First-principles data

Y2Rh9B6 (P6/mmm, no. 191)
functional: r2SCAN meta-GGA
shear modulus: 109 GPa
Young's modulus: 281 GPa
Poisson ratio: 0.29
density: 8.48 g/cm³
hydrostatic bulk modulus: 219 GPa
universal anisotropy index: 0.15

Ag2TiF8 (P-3m1, no. 164)
functional: r2SCAN meta-GGA
volume: 14 Å³ per atom

Zr5Pb3O (P6_3/mcm, no. 193)
functional: r2SCAN meta-GGA
absorption of a small sphere in water (400 to 700 nm): 13 μm²/μm³
absorption of a small sphere in water (700 to 1350 nm): 5.5 μm²/μm³

Cs2MgFe(CN)6 (Fm-3m, no. 225)
functional: r2SCAN meta-GGA
electrons per atom (filled shells, Cs 5p): 6.0
band centre from the valence band top (filled shells, Cs 5p): -7.74 eV
electrons per atom (filled shells, Fe 3d): 6.8
band centre from the valence band top (filled shells, Fe 3d): -1.45 eV
electrons per atom (filled shells, C 2p): 2.5
band centre from the valence band top (filled shells, C 2p): -3.92 eV

CaPtGa (P63/mmc)
functional: r2SCAN meta-GGA
unscreened plasma energy of free electrons: 6.34 eV
least unscreened plasma energy over polarisations: 5.16 eV
lowest plasmon: 11.49 eV
plasmonic quality −ε1/ε2 at 633 nm: 0.78
sunlight absorbed by an opaque piece: 33 %
daylight through a 10 nm film: 43 %

MgCuGe (I4/mmm, no. 139)
functional: r2SCAN meta-GGA
unscreened plasma energy of free electrons: 5.65 eV
least unscreened plasma energy over polarisations: 4.53 eV
lowest plasmon: 15.46 eV
plasmonic quality −ε1/ε2 at 633 nm: 0.32
sunlight absorbed by an opaque piece: 37 %
daylight through a 10 nm film: 34 %

AuTiF6 (P-1, no. 2)
functional: r2SCAN+U+rVV10
Neel temperature: 16 K
mean field temperature: 25 K
Curie Weiss temperature: -23 K
magnon bandwidth: 13 meV
fastest magnon speed: 11 km/s
slowest magnon speed: 1.6 km/s

C11H11Cl2N3O3 (P-1, no. 2)
functional: r2SCAN+rVV10
calculated least direct gap: 2.93 eV

Tl2Ag2PuSe4 (C2/m)
functional: r2SCAN+rVV10 shifted to the HSE06 gap
calculated onset above band gap: 0.17 eV
onset of direct absorption at 10 per μm: 1.28 eV
direct absorption at 589 nm: 12 per μm
efficiency of an ideal solar cell 0.5 μm thick by direct absorption: 25.0 %

Li2PtP (R3m)
functional: r2SCAN meta-GGA
calculated band gap with spin-orbit coupling: 0.00 eV

Fr2HgPdCl6 (I4/mmm, no. 139)
functional: r2SCAN+rVV10
volume: 30 Å³ per atom

Ba4SbOTe (Cmcm, no. 63), 121Sb Mössbauer spectrum
functional: r2SCAN+rVV10
isomer shift against InSb (Sb): 1.29 mm/s
quadrupole coupling (Sb): -1.90 mm/s
field gradient Vzz (Sb): 4.34 ×10²¹ V/m²
field gradient's asymmetry (Sb): 0.77

Cr2MnNi9 (P4/mmm, no. 123)
functional: r2SCAN meta-GGA
mean Bader charge (Cr): 0.84 e
mean Bader charge (Mn): 0.68 e
mean Bader charge (Ni): -0.26 e

Y6Pd5Zn (Cmmm, no. 65)
functional: r2SCAN meta-GGA
volume: 22 Å³ per atom

EuC2 (C2/c)
functional: r2SCAN meta-GGA
nearest neighbours (C–C): 1.26 Å
nearest neighbours (Eu–C): 2.61 Å

C16H10CdN6S2 (P-1, no. 2)
functional: r2SCAN+rVV10
volume: 11 Å³ per atom
lab value: volume 11.54 Å³/atom (213 K, diffraction)